DFT results

PBEsol predicts that a sheet of GaIn₂Se₄ has a lattice parameter a of 4.068 Å and a height difference Δz between the highest and lowest atoms of 10.18 Å.
Experimentally, undoped Ag3S3Sb (R3c) has a band gap of 1.77 eV (single crystal, thermal gap from intrinsic conductivity, conductivity vs temperature). PBE gives tin replacing antimony (Sn_Sb) in pyrargyrite Ag₃S₃Sb (substitution level 1/6) a calculated widest band gap in the vicinity of the Fermi level of 0.873 eV and a calculated ε(lowest unoccupied) − ε(highest occupied) of 0.000 eV.
PBEsol gives ordered Ta₀.₅Nb₀.₅TiO₄ [Pmmm] (remark: doubtful) a mean atomic volume of 11.0 A^3/atom.
MACE-MPA-0 (machine-learned potential) gives Sn substituting for Al in AlB2P2As [Imm2] (1 in 5) (remark: doubtful: it relaxed to a cell whose proportions differ from the given one's by over 8%) an energy of substitution of 1.08 eV.
HSE03 gives the (11-20) surface of Mg2Cl3Br [P-6m2] (8.6 Å film) an E_vac − E_CBM of 3.23 eV.
PBE gives a (0 1 0)-oriented surface of orthorhombic AsZn (t_film = 11.0 Å) a mean nearest-neighbour (NN) spacing of 2.476 Å, a vertical distance between the film's topmost and bottommost nuclei of 9.090 Å and a smallest interatomic separation of 2.449 Å.
SevenNet-0 (machine-learned potential) predicts that AlAs₂Ga₂Sb [Imm2] has a G_VRH of 21.40 GPa, an E_Hill of 56.43 GPa, a Poisson's ratio from the Hill-averaged bulk and shear moduli of 0.318, a H_V (empirical estimate) of 3.232 GPa, a v_L (polycrystal) of 4.123 km s⁻¹ and a polycrystalline transverse sound velocity of 2.128 km s⁻¹.
PET-OMat-S (machine-learned potential) predicts that germanium replacing antimony (Ge_Sb) in CuPt-ordered InAs₀.₅Sb₀.₅ (substitution level 1/7) has an energy of substitution of 0.66 eV.
PBEsol gives the (100) surface of In2Al3P5 [Imm2] (6.0 Å film) an E_vac − E_CBM of 4.94 eV.
SevenNet-l3i5+D3(BJ) (machine-learned potential) gives a (1 0 0)-oriented surface of t-HfO₂ (t_film = 16.0 Å) a surface energy σ of 1.61 J m-2.
rev-vdW-DF2 gives a sheet of Br₄CoNi [C2/m] (1L) a calculated E_g of 0.00 eV.
PBEsol predicts that oxygen replacing fluorine (O_F) in FLi [Fm-3m] (substitution level 1/16) has a lattice parameter a of 4.014 Å, a mean distance between the dopant and its 6 nearest neighbours of 2.027 Å and an atomic volume change ΔΩ/Ω_0 of 0.855 %.
PBE predicts that a (1 1 0)-oriented surface of Heusler AlMn₂V (t_film = 4.1 Å) (remark: doubtful: it includes the strain energy of another functional's geometry) has a surface energy σ of 2.29 J m-2.
PBE gives Sb substituting for Se in ZrSe2 [P-3m1] (under +0.75% of biaxial strain in the (0001) plane, 1 in 18) (remark: doubtful: it includes the strain energy of another functional's geometry) an energy of substitution of 2.35 eV.
In experiments on undoped AlP (F-43m), the band gap is 2.49 eV. PBEsol gives a neutral vacant aluminum site (Va_Al) in 2H-AlP (supercell size: 36 atoms) (remark: doubtful: the moment doesn't fit the electron count, so bands are partly filled on this k-mesh) a calculated widest band gap in the vicinity of the Fermi level of 1.546 eV and a calculated ε(lowest unoccupied) − ε(highest occupied) of 0.000 eV.
PBEsol gives a (0 1 0)-oriented surface of ordered Sn₀.₅Si₀.₅O₂ [Pc] (t_film = 10.7 Å) a calculated E_g of 2.72 eV.
PBE gives nitrogen replacing oxygen (N_O) (site 1 of 3) in O₅Ta₂ [Cmmm] (substitution level 1/20) a total spin moment per cell of 1 Bohr magnetons and a largest atomic spin magnetic moment of 0.568 Bohr magnetons.
PBEsol predicts that HgMg₂SeTe₂ [Imm2] has a calculated direct gap E_g,dir of 0.941 eV.
PBEsol predicts that a (0 1 0)-oriented surface of Ge₂NiPd [P2₁/m] (t_film = 5.3 Å) has an electronic density of states near the Fermi level (within about 0.2 eV) of 0.436 states/eV per atom.
PBEsol gives a (1 0 0)-oriented surface of O₄SbV [I-4m2] (t_film = 3.9 Å) an E_vac − E_CBM of 4.34 eV.
As measured, GaTe (P63/mmc) has a smallest direct gap of 1.45 eV (film, optical transmission). LDA gives a sheet of hexagonal GaTe (2-layer) a calculated E_g of 0.80 eV.
r2SCAN predicts that neutral hydrogen at an interstitial site (Hᵢ) in AlBaGe [P-6m2] (supercell size: 24 atoms) has a max. displacement of host atoms of 0.215 Å.
r2SCAN gives Sn substituting for Ga (site 1 of 3) in In2Ga3AsN4 [P1] (1 in 9) a calculated widest band gap in the vicinity of the Fermi level of 0.339 eV and a calculated ε(lowest unoccupied) − ε(highest occupied) of 0.000 eV.
Measurements on Hf0.5Ti0.5O2 (orthorhombic, Pbcn) find an optical gap of 3.42 eV (film, as deposited, indirect allowed transition, XPS Hf:Ti 0.48:0.52, optical absorption). PBE predicts that a (1 0 0)-oriented surface of ordered Hf₀.₅Ti₀.₅O₂ [P-42₁m] (t_film = 9.5 Å) has a calculated E_g of 3.00 eV.
LDA predicts that a (1 1 0)-oriented surface of C49 Si₂Zr (t_film = 3.6 Å) (remark: doubtful) has an electronic density of states near the Fermi level (within about 0.2 eV) of 0.698 states/eV per atom.
PBEsol predicts that oxygen replacing nitrogen (O_N) (next to 3 Al and 1 Ga) in AlGaNP [Pm] (substitution level 1/8) has a lattice parameter a of 5.736 Å, a length of lattice vector b of 3.489 Å, a c of 6.276 Å, a mean distance between the dopant and its 4 nearest neighbours of 2.193 Å and an atomic volume change ΔΩ/Ω_0 of 3.031 %.
PBE predicts that a (0 1 0)-oriented surface of PdPtSi₂ [Pmc2₁] (t_film = 6.1 Å) has a mean nearest-neighbour (NN) spacing of 2.393 Å, a vertical distance between the film's topmost and bottommost nuclei of 4.782 Å and a smallest interatomic separation of 2.362 Å.
PBEsol gives carbon replacing phosphorus (C_P) (next to 2 Al and 2 Ga) in ordered Ga₁.₅Al₁.₅N₂P [Cm] (16.7% C doping) a calculated ε(lowest unoccupied) − ε(highest occupied) of 0.000 eV.
PBE gives a (10-10)-oriented surface of CN₂V₃ [P-3m1] (t_film = 7.6 Å) an electronic density of states near the Fermi level (within about 0.2 eV) of 0.666 states/eV per atom.
PBEsol predicts that the (110) surface of Heusler TiAlRu2 [Fm-3m] (8.5 Å film) has a mean nearest-neighbour (NN) spacing of 2.532 Å, a vertical distance between the film's topmost and bottommost nuclei of 6.452 Å and a smallest interatomic separation of 2.512 Å.
Experimentally, Al (fcc, Fm-3m) has a mean surface energy of 1.1 J/m². PBE gives a (1 1 0)-oriented surface of Al [Fm-3m] (t_film = 4.3 Å) (remark: doubtful: it includes the strain energy of another functional's geometry) a surface energy σ of 0.97 J m-2.
PBE gives the (110) surface of CrAu4 [I4/m] (9.2 Å film) an electronic density of states near the Fermi level (within about 0.2 eV) of 0.483 states/eV per atom and a spin polarization near the Fermi level of 37.62 %.